## HfNI (Pmmn)
r2SCAN+D4 results
density: 7.32 g/cm³
energy above competing phases: -123 meV/atom

## 1T-iridium ditelluride
r2SCAN results
phonon-limited resistivity at 300 K along the best direction in r2SCAN: 37.63 μΩ cm
ratio of the highest to the lowest resistivity by direction in r2SCAN: 2.08
phonon-limited resistivity at 77 K by Ziman's formula in r2SCAN: 9.22 μΩ cm
rise of the phonon-limited resistivity with temperature at 300 K in r2SCAN: 0.346 % per K
Drude lifetime of the electrons at 300 K in r2SCAN: 4.8 fs
plasma energy in r2SCAN: 4.76 eV
experiment: plasma energy = 4.84 eV (single crystal, in the basal plane, 300 K, reflectance)

## hexagonal ZrKS2 (P63/mmc, hexagonal)
PBE results
density: 3.58 g/cm³
energy above competing phases: 29 meV/atom
cohesive energy: 4.81 eV/atom
states at Fermi level: 0.53 per eV per atom

## Eu2CuO4 (I4/mmm)
PBEsol, harmonic results
top of the phonon spectrum by PBEsol: 556 cm⁻¹
most imaginary phonon (negative, or 0 if there is none) by PBEsol: 0 cm⁻¹
lowest optical phonon at Γ (negative if imaginary) by PBEsol: 119 cm⁻¹

## Ca4Mg3Hg (Im-3m)
r2SCAN results
formation energy: -0.2 eV/atom

## NaMoO3F (P21/m)
HSE06 results
volume: 14 Å³/atom

## NaZnSn (P4/nmm)
PBEsol results
phonon-limited resistivity at 300 K along the best direction: 21.82 μΩ cm
ratio of the highest to the lowest resistivity by direction: 6.94
resistivity at 300 K of a square wire 8 nm wide: 33.3 μΩ cm

## tetragonal Pt2PbSe3 (P41212, tetragonal)
r2SCAN results
density: 8.56 g/cm³
energy above competing phases: 65 meV/atom
cohesive energy: 4.05 eV/atom

## Rb2NaSbF6 (Fm-3m)
HSE06 results
theoretical least direct gap: 5.51 eV

## rhombohedral TaHf4N5 (R-3m, rhombohedral)
r2SCAN results
formation energy: -1.7 eV/atom

## cubic Laves phase Ni2La
r2SCAN results
density: 8.71 g/cm³
energy above competing phases: 25 meV/atom
cohesive energy: 4.66 eV/atom
states at Fermi level: 0.50 per eV per atom

## hexagonal rhodium silicide (P-62m, hexagonal)
r2SCAN results
net magnetic moment: 0.0 μB/atom

## ilmenite-type LN
HSE06 results
theoretical least direct gap: 5.50 eV
experiment: LiNbO3 (R3c): smallest direct gap = 4.3 eV (single crystal, 298 K, direct transition)

## stibioclaudetite (SbAsO3)
the static χ⁽²⁾, static, by perturbation theory results
largest static d for like polarisations: 0.00 pm/V
powder-averaged static d: 0.00 pm/V

## monoclinic Ge2AsS2 (C2/m, monoclinic)
r2SCAN+D4 results
volume: 25 Å³/atom

## AgFeSe2 (P-4m2)
r2SCAN results
density: 5.56 g/cm³
cohesive energy: 3.44 eV/atom

## tetragonal hydrogen peroxide (P41212, tetragonal)
r2SCAN+D4 results
volume: 7 Å³/atom
experiment: volume = 8.24 Å³/atom (diffraction)

## NaZn4AsTe3 (P63mc)
HSE06+D3 results
net magnetic moment: 0.0 μB/atom

## cubic ScHO (F-43m, cubic)
r2SCAN+rVV10 results
density: 3.54 g/cm³
energy above competing phases: 24 meV/atom
cohesive energy: 5.56 eV/atom

## tetragonal Na4OI2 (I4/mmm, tetragonal)
r2SCAN results
electronic permittivity by r2SCAN: 3.21

## rhombohedral WNbLiO6 (R3, rhombohedral)
r2SCAN results
net magnetic moment: 0.0 μB/atom

## BaMgBi2 (I4/mmm)
LDA results
net magnetic moment: 0.0 μB/atom

## rhombohedral Ba2NBr (R-3m, rhombohedral)
r2SCAN results
electronic permittivity by r2SCAN: 4.98

## Cd2P3I (C2/c)
r2SCAN+rVV10 results
lowest optical vibration at Γ: 37 cm⁻¹
highest vibration at Γ, with the longitudinal shift: 465 cm⁻¹
mean frequency of the polar vibrations: 67 cm⁻¹